Simulation summary

At the PET-OMat-S (machine-learned potential) level, TaNb3C2As2 (P3m1) (remark: without LO-TO splitting) shows a top optical phonon of 610 cm-1.

According to r²SCAN, Cd4Zn3S5Te2 (R3m) (at 3 GPa) has a lattice constant a of 4.043 Å, a lattice constant c of 71.51 Å, a density of 5.223 g/cm³, a mean distance to the nearest neighbour of 2.448 Å, a shortest distance from Zn to its first shell of neighbours of 2.307 Å and a longest distance from Zn to its first shell of neighbours of 2.590 Å.

According to r²SCAN, IrTi2Si2 (No. 71) has a density of 7.757 g/cm³, a mean distance to the nearest neighbour of 2.461 Å, a lattice constant a of 3.751 Å, a lattice constant b of 5.126 Å, a lattice constant c of 7.662 Å and a mean distance from the Ir site to its 4 nearest neighbours of 2.350 Å.

At the GGA-PBEsol level, Ta2CB (P-3m1) (on the lattice of Ta2CN) shows a mean distance to the nearest neighbour of 2.223 Å and a mean distance from the B site to its 6 nearest neighbours of 2.274 Å.

At the MACE-MPA-0 (machine-learned potential) level, V3Ta2CN4 (No. 156) shows an elastic constant C44 of 64.34 GPa, a Poisson's ratio (Hill average) of 0.337, a longitudinal speed of sound in a polycrystal of 6.842 km/s, a transverse speed of sound in a polycrystal of 3.393 km/s and an elastic Debye temperature of 529.3 K.

According to r²SCAN+D3(BJ)-ATM, RuSr2H6 (No. 225) (+3% biaxial strain in the (001) plane, other dimensions held) has an energy relative to the unstrained cell of 8.710 meV/atom and a mean in-plane stress, positive in tension of 3.658 GPa.

At the HSE level, YNi2Si2 (I4/mmm) (+1% biaxial strain in the (110) plane) shows a density of states within about 0.2 eV of the Fermi level of 0.425 states/eV per atom, an energy relative to the unstrained cell of 2.314 meV/atom and a mean in-plane stress, positive in tension of 2.378 GPa.

According to MS1, Pd4Zr3Sb4 (No. 121) has a mean electron mass of 0.62 m_e.

According to GGA-PBEsol, Fe3RuPt4 (I4/mmm) (remark: not the ground state) has a density of states within about 0.4 eV of the Fermi level of 0.901 states/eV per atom, a spin polarisation near the Fermi level of -17.61 %, a shear modulus (Hill average) of 125.9 GPa, a Young's modulus (Hill average) of 323.6 GPa, a highest zone-centre vibration of the computed cell of 250.0 cm⁻¹ and a largest spin moment on one atom of 3.081 μB.

In the lab, WSe2 (P63/mmc) at ambient pressure shows a = 3.289, c = 12.988 Å and a density of 9.2 g/cm³. At the r²SCAN+D3(BJ) level, 2H-WSe2 (P63/mmc) (at 1.5 GPa) shows a lattice constant a of 3.284 Å, a lattice constant c of 12.81 Å, a density of 9.492 g/cm³, a mean distance to the nearest neighbour of 2.525 Å, a shortest distance from Se to its first shell of neighbours of 2.525 Å and a longest distance from Se to its first shell of neighbours of 2.525 Å.

According to BEEF-vdW, TiW2CN2 (P3m1) (remark: doubtful: the cells may be in different spin or electronic states, so their differences needn't come from the stated change) has a density of states within about 0.2 eV of the Fermi level of 0.385 states/eV per atom.

At the PET-OMat-S (machine-learned potential) level, B3As2Sb (No. 119) (at 5 GPa) shows a mean lattice thermal conductivity at 300 K of 282.5 W/(m K), a lattice thermal conductivity across the c axis at 300 K of 342.6 W/(m K) and a mean lattice thermal conductivity at 300 K with a single isotope of each element of 331.8 W/(m K).

According to r²SCAN, CaMg2As2 (P-3m1) (on the lattice of CaMg2P2) has a mean distance to the nearest neighbour of 2.659 Å and a mean distance from the As site to its 7 nearest neighbours of 2.768 Å.

According to r²SCAN, ScCuTe2 (No. 122) has a density of 4.969 g/cm³, a mean distance to the nearest neighbour of 2.658 Å, a lattice constant a of 6.238 Å, a lattice constant c of 12.49 Å and a mean distance from the Sc site to its 4 nearest neighbours of 2.802 Å.

At the PET-OMat-S (machine-learned potential) level, PbCd3TeSSe2 (Cm) shows a volume of 32 Å³/atom.

At the GGA-PBEsol level, Sc2CdS4 (No. 111) shows a lowest optical phonon at the zone centre (negative if imaginary) of 65.65 cm⁻¹, a mean electronic relative permittivity of 5.564, a long-wavelength refractive index (mean over directions) of 2.359 and a birefringence (extraordinary less ordinary index) of -0.057.

At the r²SCAN level, Al5N2Sb3 (Imm2) shows a density of states within about 0.4 eV of the Fermi level of 0.146 states/eV per atom and a highest zone-centre vibration of the computed cell of 667.2 cm⁻¹.

According to DFT-LDA, Sc6Sb2PS3 (No. 12) (on the lattice of Sc6As2PS3) has a density of states within about 0.4 eV of the Fermi level of 0.384 states/eV per atom.

At the OFR2 level, hexagonal WC (+3% biaxial strain in the (11-20) plane, other dimensions held) shows a density of states within about 0.2 eV of the Fermi level of 0.140 states/eV per atom, an energy relative to the unstrained cell of 53.78 meV/atom and a mean in-plane stress, positive in tension of 26.54 GPa.

According to GGA-PBEsol, V5Ni (Cmmm) (at 6 GPa) has a volume of 12 Å³/atom.

At the r²SCAN level, CsLaTe2 (R3m) (+1.2% uniaxial strain along [11-20]) shows an energy relative to the unstrained cell of 0.655 meV/atom and a uniaxial stress, positive in tension of 0.395 GPa.

According to SevenNet-0 (machine-learned potential), Pd2InTlF6 (No. 225) has an energy of formation of -1.4 eV/atom.

At the r²SCAN+rVV10 level, Pb2ZnO2I2 (C2/m) shows a mean distance from the Zn site to its 2 nearest neighbours of 1.889 Å.

At the r²SCAN50 level, BSi2P (No. 122) (+1.2% uniaxial strain along [100]) shows a calculated smallest direct gap of 2.883 eV.